When HfSSe7Sn3 (P3m1, #156) (-2.4% biaxial strain parallel to (0001)) is calculated with rVV10 (remark: without LO-TO splitting), the ω_max(Γ) is 304 cm-1.

When CdO5SiSn (C2/c, #15) (pressurized to 16 GPa) is calculated with GGA-PBEsol (remark: without LO-TO splitting), the ω_max(Γ) is 1001 cm-1.

We ran PET-MAD-S 1.6+D3(BJ) (machine-learned potential) on Fr2CdH4 (francium cadmium hydride) (I4/mmm, #139) (shear strain of +5.4% between the [001] and [110] directions) (remark: doubtful: it relaxed to a cell whose proportions differ from the given one's by over 8%; without LO-TO splitting) and found that its ω_max(Γ) is 1159 cm-1.

When CaAu3B (calcium gold boride) (P4mm, #99) is calculated with r²SCAN (remark: without LO-TO splitting), the ω_max(Γ) is 486 cm-1.

When O6SbScZn2 (R3, #146) (uniaxially strained by +3.6% along [0001]) is calculated with r2SCAN+D3(BJ)-ATM (remark: without LO-TO splitting), the ω_max(Γ) is 712 cm-1.

When intermetallic Ag2Cu3 (C2/m, #12) is calculated with EAM (force field) (remark: without LO-TO splitting), the ω_max(Γ) is 194 cm-1.

When intermetallic Nb2PtNi (P4/mmm, #123) is calculated with LDA (remark: without LO-TO splitting), the ω_max(Γ) is 275 cm-1.

We ran GFN1-xTB (tight binding) on PbSe2 (lead selenide) (Pa-3, #205) (-1.2% biaxial strain parallel to (111)) (remark: without LO-TO splitting) and found that its ω_max(Γ) is 295 cm-1.

When intermetallic ZrFe4Au (F-43m, #216) (-1.5% biaxial strain parallel to (001), zero out-of-plane strain) is calculated with EAM (force field) (remark: without LO-TO splitting), the ω_max(Γ) is 443 cm-1.

When Y2In2GaN5 (yttrium indium gallium nitride) (R-3m, #166) is calculated with MACE-MPA-0 (machine-learned potential) (remark: without LO-TO splitting), the ω_max(Γ) is 505 cm-1.

We ran HSE on LuAlNb2O8 (lutetium aluminum niobium oxide) (Cm, #8) (remark: without LO-TO splitting) and found that its ω_max(Γ) is 933 cm-1.

When K2ThCu2S4 (potassium thorium copper sulfide) (C2/m, #12) (pressurized to 6 GPa) is calculated with HSE (remark: without LO-TO splitting), the ω_max(Γ) is 337 cm-1.

We ran HSE on Pt5Au (P4/mmm) (remark: without LO-TO splitting) and found that its ω_max(Γ) is 194 cm-1.

When intermetallic IrRh2Zn (Cmmm, #65) is calculated with r²SCAN (remark: without LO-TO splitting), the ω_max(Γ) is 246 cm-1.

When C4Mo3N2Ti3 (P4mm, #99) is calculated with PET-OMAD-S (machine-learned potential) (remark: without LO-TO splitting), the ω_max(Γ) is 683 cm-1.

When SrCuO2 (Cmcm) is calculated with r²SCAN (remark: without LO-TO splitting), the ω_max(Γ) is 578 cm-1. As measured, it has a highest zone-centre phonon of 580 cm⁻¹ (single crystal, polarized far-infrared reflectivity fit).